Calculations on ZnCoAl$_{4}$O$_{8}$ (space group F$\bar{4}$3m) with r²SCAN+U yield a calculated bandgap of 4.1 eV. With r²SCAN+U, we obtain for MnTi$_{2}$F$_{9}$ (space group C2/m) a calculated bandgap of 0.0 eV. With r²SCAN+rVV10, we obtain for CaBi$_{2}$O$_{4}$ (space group C2/m) a calculated bandgap of 2.1 eV. Calculations on MgAlO(PO$_{4}$) (space group P2$_{1}$/c) with DFT-r2SCAN yield a calculated bandgap of 5.9 eV. Calculations on In$_{2}$TeSe$_{2}$ (space group C2/m) with r²SCAN+rVV10 yield a calculated bandgap of 0.6 eV. With DFT-r2SCAN, we obtain for CuPtRhS$_{4}$ (space group Imma) a calculated bandgap of 0.7 eV. Calculations on dititanium carbide (Ti$_{2}$C) (space group Fd$\bar{3}$m) with DFT-r2SCAN yield a calculated bandgap of 0.0 eV. With r²SCAN+rVV10, we obtain for WMo$_{2}$S$_{6}$ (space group P$\bar{6}$m2) a calculated bandgap of 1.1 eV. With DFT-r2SCAN, we obtain for Mn$_{2}$CoAl (space group F$\bar{4}$3m) a calculated bandgap of 0.0 eV. With r²SCAN+U, we obtain for CoAuO$_{2}$ (space group R$\bar{3}$m) a calculated bandgap of 0.7 eV. With DFT-r2SCAN, we obtain for BaZnBe2(BO3)2F2 (space group P-3) a calculated bandgap of 6.0 eV. With r²SCAN+rVV10, we obtain for o-silicon diphosphide (space group Pbam) a calculated bandgap of 1.4 eV. As measured, SiP2 (Pbam) has an optical gap of 1.89 eV (300 K, optical absorption). With DFT-r2SCAN, we obtain for SnB$_{2}$S$_{4}$ (space group Cccm) a calculated bandgap of 1.9 eV. With DFT-r2SCAN, we obtain for half-Heusler NbRhSn a calculated bandgap of 0.9 eV. Calculations on TmCrO4 (space group I4122) with r²SCAN+U (remark: 4f levels left out) yield a calculated bandgap of 0.4 eV. With DFT-r2SCAN, we obtain for Ag$_{2}$AuF$_{8}$ (space group C2/m) a calculated bandgap of 0.0 eV. With DFT-r2SCAN, we obtain for Zn2SnSiN4 (space group I-4) a calculated bandgap of 1.8 eV. Calculations on Sr$_{2}$TcO$_{4}$ (space group I4/mmm) with DFT-r2SCAN yield a calculated bandgap of 1.5 eV. Calculations on magnesium tantalate (MgTa$_{2}$O$_{6}$) (space group Pmn2$_{1}$) with DFT-r2SCAN yield a calculated bandgap of 3.6 eV. Experimentally, MgTa2O6 (P42/mnm) has a band gap of 4.28 eV (absorption edge in optical transmission). Calculations on stannite-type copper magnesium tin selenide with DFT-r2SCAN yield a calculated bandgap of 0.2 eV. With r²SCAN+U, we obtain for BiMn$_{2}$O$_{2}$(PO$_{4}$) (space group Pnma) a calculated bandgap of 2.5 eV. Calculations on SrCaTe2 (space group R-3m) with r²SCAN+rVV10 yield a calculated bandgap of 2.0 eV. With DFT-r2SCAN, we obtain for Sn$_{2}$IF$_{3}$ (space group Cmcm) a calculated bandgap of 2.8 eV. With r²SCAN+rVV10, we obtain for Bi$_{3}$SiS$_{6}$ (space group Cmc2$_{1}$) a calculated bandgap of 0.0 eV.